Computed values

Calculations on CdSnO$_{2}$ (space group P4/nmm) (at 0.5 gigapascals) with rVV10 yield a relative change in volume ΔV/V$_{0}$ of -1.438 %.

With PBEsol, we obtain for PbP (space group P4/mmm) a volume of 24.3 Å³/atom.

Calculations on MgCu$_{2}$ (space group I4/mmm) with r2SCAN+D3(BJ) (remark: doubtful: it includes the strain energy of another functional's geometry) yield a formation enthalpy of -0.03 eV/atom. When MgCu2 (Fd-3m) is measured, the formation enthalpy is -33.55 kJ/mol (298 K).

With PET-OMat-S (machine-learned potential), we obtain for Hg$_{2}$Zn$_{3}$SeTe$_{4}$ (space group Imm2) (ε$_{biax}$ = -1.5% in the (001) plane) an E$_{strained}$ − E$_{unstrained}$ of 2.177 meV per atom and a half-trace of the in-plane stress tensor (compression negative) of -0.746 GPa.

With LDA, we obtain for a 2D sheet of PbSe (uniaxially strained in-plane by +0.5%, normal to a shortest lattice vector) (remark: doubtful) a hole effective mass m$_{h}$* harmonically averaged over directions of 0.114 mₑ.

Calculations on CoCu3 (space group C2/m) with PBEsol yield a volume of 11.1 Å³/atom.

Calculations on WMoN2 (space group P-6m2) (P-6m2 order with 62% unlike pairs) with r2SCAN yield a theoretical density of 12.54 g cm⁻³, a ⟨d$_{NN}$⟩ of 2.171 angstrom, an a of 5.720 angstrom and a lattice constant c of 5.754 angstrom.

With PBE, we obtain for PbPt2S2Te (space group P-4m2) (+0.8% biaxial strain in the (100) plane) a lattice constant c of 23.17 angstrom, a theoretical density of 8.594 g cm⁻³, a ⟨d$_{NN}$⟩ of 2.484 angstrom, a minimum first-shell distance around Te of 2.573 angstrom, a first-shell Te bond distance (max.) of 2.575 angstrom and a perpendicular strain ε$_{⊥}$ along the (100) normal of -0.380 %.

With PBE+D3(BJ), we obtain for 3R-MoSSe (space group R3m) (ε$_{biax}$ = -1% in the (0001) plane) an a of 3.184 angstrom, a lattice constant c of 18.51 angstrom, a theoretical density of 6.343 g cm⁻³, a ⟨d$_{NN}$⟩ of 2.437 angstrom, a minimum first-shell distance around Mo of 2.396 angstrom and a first-shell Mo bond distance (max.) of 2.519 angstrom.

With RPBE, we obtain for NiAg2In (space group P3m1) (at 6 GPa) a volume of 17.2 Å³/atom.

With r2SCAN, we obtain for Ga$_{2}$Al$_{2}$SbPAs$_{2}$ (space group Aem2) an electron band mass of 0.16 mₑ.

With LDA, we obtain for HgSnSTe (space group P4/mmm) (at 1.5 GPa) a volume of 24.5 Å³/atom.

Calculations on K$_{2}$NaNb$_{3}$O$_{9}$ (space group P3m1) with MACE-MPA-0+D3(BJ) (machine-learned potential) yield a formation enthalpy of -2.64 eV/atom.

Calculations on AuCuAl$_{4}$ (space group I422) (-1% uniaxial strain parallel to [001]) with MACE-MPA-0 (machine-learned potential) yield a volume of 16.3 Å³/atom.

Calculations on Hf3ZrO8 (space group I-42m) (-3% uniaxial strain along [001]) with PBEsol (remark: doubtful) yield a hole effective mass m$_{h}$* harmonically averaged over directions of 1.465 mₑ.

Calculations on Pb$_{6}$SeS$_{5}$ (space group C2/m) (+1.5% biaxial strain parallel to (010), zero out-of-plane strain) with GLLB-SC (remark: doubtful) yield a hole effective mass m$_{h}$* harmonically averaged over directions of 0.198 mₑ.

With SCAN, we obtain for In$_{2}$Al$_{2}$GaSb$_{5}$ (space group C2) (remark: doubtful: it includes the strain energy of another functional's geometry) a formation enthalpy of -0.20 eV/atom.

Calculations on W2O3S3 (space group Cmm2) (at 1 GPa) with rev-vdW-DF2 (remark: doubtful) yield a DOS within ~0.2 eV of E$_{F}$ of 0.108 states/eV per atom.

With HSE06, we obtain for a 2D sheet of NbSeTe (lattice parameters set to ReSeTe values) (remark: doubtful: this k-mesh is coarse for a metal) a workfunction of 5.05 eV.

With SevenNet-l3i5 (machine-learned potential), we obtain for Co$_{2}$GeSi (space group P4/mmm) (at 8 gigapascals) a volume of 11.2 Å³/atom.

With PBE0@PBE, we obtain for Li$_{2}$TaNbO$_{6}$ (space group R3) (ε$_{biax}$ = +2.4% in the (0001) plane) a calculated min. direct gap of 6.700 eV.

With HSEsol, we obtain for HfTiO$_{4}$ (space group I-4m2) (ε$_{biax}$ = +1.6% in the (001) plane) a calculated min. direct gap of 3.955 eV.

Calculations on fluorite-type LuH$_{2}$ (space group Fm-3m) with PBE yield a volume of 10.5 Å³/atom. Experimentally, LuH2 (Fm-3m) has a volume of 10.62 Å³/atom (diffraction).

With PBEsol, we obtain for BiFeO$_{3}$ (space group P4mm) a magnetic moment of 0.00 Bohr magnetons per atom. Experiment gives BiFeO3 (perovskite) a saturation moment per atom of 0.01 μB (in a saturating field, 5 K, weak ferromagnetism of canted antiferromagnet, epitaxial film, SQUID magnetometry).

With r2SCAN, we obtain for Ge$_{5}$C$_{3}$ (space group P-43m) an empirical Vickers hardness estimate of 16.23 GPa, a longitudinal acoustic velocity (polycrystalline average) of 6.978 km s⁻¹, a transverse sound velocity v$_{t}$ of the polycrystalline aggregate of 4.322 km s⁻¹ and a Debye temperature (elastic) of 583.2 K.

Calculations on InAlPAs (space group P3m1) (ε$_{biax}$ = -1% in the (0001) plane) with SevenNet-0+D3(BJ) (machine-learned potential) yield a lowest zone-center optical phonon frequency (negative if imaginary) of 63.86 cm^-1.

Calculations on ZrTaC$_{2}$ (space group P4/mmm) with PBE yield a DOS within ~0.2 eV of E$_{F}$ of 0.286 states/eV per atom and an average band velocity magnitude at E$_{F}$ of 7.427 10⁵ m/s.

With PBEsol, we obtain for BaNiS$_{2}$ (space group P4/nmm) (+2% uniaxial strain parallel to [001]) a calculated bandgap of 0.00 eV.

With r2SCAN, we obtain for NbMnSi (space group P-62m) a DOS within ~0.2 eV of E$_{F}$ of 0.603 states/eV per atom, a spin polarisation in the vicinity of the Fermi level of 10.33 % and a maximum atom-resolved spin moment of 3.080 μ_B.

With r2SCAN, we obtain for RuNbO$_{4}$ (space group Cmmm) (+0.75% shear, axes [001] and [010]) a calculated bandgap of 0.00 eV.

Calculations on InAl$_{2}$PAs$_{2}$ (space group Imm2) with HSE06@PBE yield a calculated bandgap of 2.07 eV.

Calculations on RuNiSi2 (space group P4/mmm) with PBE yield a Debye temperature (elastic) of 448.9 K.